{"compound": "GeO₅W", "space_group": "Pc", "system": "spin-unpolarized", "method": "r2SCAN+rVV10", "theoretical minimum direct band gap [eV]": 2.24}
{"compound": "Ge₂LiP₃", "space_group": "Cmc2₁", "method": "HSE06 hybrid DFT", "theoretical minimum direct band gap [eV]": 2.13, "crystallographic density D_x [g/cm³]": 3.32, "energy relative to competing phases [meV per atom]": 36}
{"compound": "GeNa₅P₃", "space_group": "P2₁/c", "method": "HSE06 hybrid DFT", "total magnetic moment per atom [μB/atom]": 0.00}
{"compound": "PS₄Sc", "space_group": "P1̄", "method": "r2SCAN+rVV10", "formation enthalpy [eV per atom]": -1.08}
{"compound": "GeS₅Sr₂Zn", "space_group": "P2₁/c", "method": "r2SCAN meta-GGA", "formation enthalpy [eV per atom]": -1.48}
{"compound": "Sb2Te3", "space_group": "Pbcn", "experiment": "Sb2Te3 (R-3m): volume 31.97 Å³/atom (302 K, diffraction)", "method": "r2SCAN meta-GGA", "volume per atom [Å³/atom]": 35.8}
{"compound": "BaGe₂O₄", "space_group": "P1̄", "method": "r2SCAN meta-GGA", "formation enthalpy [eV per atom]": -2.16}
{"compound": "AlFe₆In₄MnO₁₈", "space_group": "P1", "method": "r2SCAN+U+rVV10", "bulk modulus B_0 [GPa]": 202}
{"compound": "K₂O", "space_group": "P4₂/mnm", "method": "r2SCAN meta-GGA", "theoretical minimum direct band gap [eV]": 0.98}
{"compound": "BeCN2", "space_group": "Pbcm", "method": "the RPA on formation and cohesion (on r2SCAN's orbitals)", "formation energy in the random phase approximation [eV per atom]": -0.50, "cohesive energy in the random-phase approximation [eV per atom]": 5.46}
{"compound": "C₃Mn₄Y", "space_group": "P4/mmm", "method": "r2SCAN meta-GGA", "largest atomic magnetic moment [μ_B]": 1.88, "saturation magnetization [T]": 1.02, "absolute DOS spin polarization at E_F [%]": 16, "min(E_non-FM) − E_FM [meV per magnetic atom]": 9}
{"compound": "BaTa₃Zn₅", "space_group": "I4/mmm", "method": "r2SCAN meta-GGA", "total magnetic moment per atom [μB/atom]": 0.00}